K4Li2AlGaP4 (space group I222), P = 8 GPa | PBE0 | theoretical Eg (direct) 3.544 eV
Cu4Zr2Te5S (space group Cm), under biaxial strain of +1.5% in the (001) plane | evGW@r2SCAN | theoretical Eg (direct) 0.912 eV
scheelite-type BaMoO4 (space group I4_1/a), +3% uniaxial strain parallel to [100] | GGA-PBEsol | theoretical Eg (direct) 3.958 eV; vs experiment: unstrained BaMoO4 (scheelite, I41/a): optical gap 4.3 eV (powder, solid-state synthesis at 900 C, crystallite size 154 nm, UV-Vis absorption)
ordered Ta1.5Nb0.5O5 (space group P1), +1.5% uniaxial strain parallel to [100] | r2SCAN meta-GGA | theoretical Eg (direct) 3.549 eV
K2OsO2F4 (space group C2/m) | PBEsol+U | theoretical Eg (direct) 1.184 eV
ZnIn2Se4 (space group R3m) | r2SCAN0 | theoretical Eg (direct) 1.566 eV; vs experiment: ZnIn2Se4 (alloy, I-42m): smallest direct gap 1.82 eV
HfGeO4 (space group I4_1/a), under biaxial strain of +2.4% in the (110) plane | GGA-PBEsol | theoretical Eg (direct) 3.995 eV
Ga2InB3N6 (space group P-62m) | rev-vdW-DF2 (remark: doubtful: it relaxed to a cell whose proportions differ from the given one's by over 8%) | theoretical Eg (direct) 0.684 eV
C4H12Al2B12Cl12 (space group P21/c) | HSE06+D3 | theoretical Eg (direct) 4.510 eV
SnY4S7 (space group P-3m1), lattice parameters set to SnBi4S7 values | vdW-DF-cx | theoretical Eg (direct) 1.456 eV
SrZnSSe (space group R3m) | LDA+U | theoretical Eg (direct) 1.536 eV
ScGa2YN4 (space group Pmm2) | HSE06 hybrid DFT | theoretical Eg (direct) 3.265 eV | median photon energy hν for optical transitions 7.322 eV
Mg3V2S8 (space group R-3m) | HSE06 hybrid DFT | theoretical Eg (direct) 1.593 eV
Na2FeC5N6H4O3 (space group Pnnm) | GGA-PBEsol | theoretical Eg (direct) 2.355 eV; vs experiment: optical gap 2.45 eV (single crystal, along a, 100 K, polarized absorption)
Zn5HgSe3Te3 (space group P3m1), P = 0.5 GPa | HSE12 | theoretical Eg (direct) 1.539 eV | median photon energy hν for optical transitions 5.833 eV
K2BaSiSe4 (space group I-42m) | rSCAN | theoretical Eg (direct) 2.948 eV
KTaO3 (space group Pm-3m), under biaxial strain of -2% in the (110) plane | HSE06 hybrid DFT | theoretical Eg (direct) 4.072 eV | strain energy 14.86 meV per atom | average in-plane normal stress (+ tensile, − compressive) -9.375 GPa; vs experiment: unstrained KTaO3 (Pm-3m): smallest direct gap 4.15 eV (295 K, spectroscopic ellipsometry)
SnO2 (space group Fd-3m) | HSE06 hybrid DFT | theoretical Eg (direct) 3.703 eV; vs experiment: SnO2 (P42/mnm): band gap 3.5 eV (n-type electrode)
Sr2FeCuO4 (space group C2/m), P = 1.5 GPa | PBE0 | theoretical Eg (direct) 3.443 eV | max. atomic spin moment ms 2.635 μB
BaPbHgO2Cl2 (space group Cm) | GW (G0W0 from r2SCAN) | theoretical Eg (direct) 4.358 eV
CaMgHg2Zn3S7 (space group Cm), P = 1 GPa | r2SCAN meta-GGA | theoretical Eg (direct) 1.775 eV
Cd2BiSbO6 (space group R-3) | B3PW91 | theoretical Eg (direct) 4.201 eV | median photon energy hν for optical transitions 8.217 eV
InGaPAs (space group Pmm2) | M08-SO | theoretical Eg (direct) 2.702 eV
CsCl-type SrSe (space group Pm-3m) | HSE06 hybrid DFT | theoretical Eg (direct) 2.181 eV | harmonic average of the effective mass of holes over crystal directions 0.348 m₀; vs experiment: SrSe (NaCl structure, Fm-3m): smallest direct gap 4.47 eV (2 K, at X)